Simulation summary

compound  symmetry  case  theory  result  measured
In5N2AsSb2  Cm  -  DFT (LDA)  density of states within about 0.2 eV of the Fermi level 0.122 states/eV per atom  -
YLu₂F₃Br₆  C2/m  uniaxially strained by +1% along [001]  r²SCAN+D3(BJ)  volume 28 Å³ per atom  -
In2AlP2As  P3m1  -4.5% biaxial strain in the (0001) plane  DFT (r2SCAN)  volume 23 Å³ per atom  -
Ba₂Ge₃Si  P6̄m2  -  PET-OMAD-S (machine-learned potential)  elastic constant C44 32.63 GPa; Poisson's ratio (Hill average) 0.348  -
LaRhAu₂  I4/mmm  -  PET-OMat-S (machine-learned potential)  elastic constant C44 47.63 GPa; Poisson's ratio (Hill average) 0.360  -
Mg₄ZnS₂Se₃  Imm2  biaxially strained by -0.75% in the (001) plane  DFT (PBEsol)  volume 24 Å³ per atom  -
RbNaAuAs  Ama2  -  r²SCAN+D4  volume 28 Å³ per atom  -
AlB2-type CrB₂  -  -  HISS  calculated band gap 0.0 eV  band gap = 0 eV (a metal, no gap)
CsRb₂MgBr₅  Immm  ε_biax = +1.5% in the (100) plane, all other strains zero  DD-r²SCANH+SOC  calculated band gap 6.8 eV  -
HfTiSi  I4/mmm  -  DFT (PBEsol)  density of states within about 0.2 eV of the Fermi level 0.845 states/eV per atom; shear modulus (Hill average) 71.86 GPa; Young's modulus (Hill average) 185.0 GPa; Drude plasma energy (mean over directions) 4.075 eV; Drude plasma energy (in the basal plane) 4.118 eV; Drude plasma energy (along c) 3.988 eV  -
Al₅As₄Sb  Imm2  -  r²SCAN+D3(BJ)  calculated smallest direct gap 1.203 eV  -
Ag₂SrGeCl₆  R3  -  DFT (r2SCAN)  lowest optical phonon at the zone centre (negative if imaginary) 34.01 cm⁻¹; mean electronic relative permittivity 3.650; long-wavelength refractive index (mean over directions) 1.911; birefringence (extraordinary less ordinary index) -0.035  -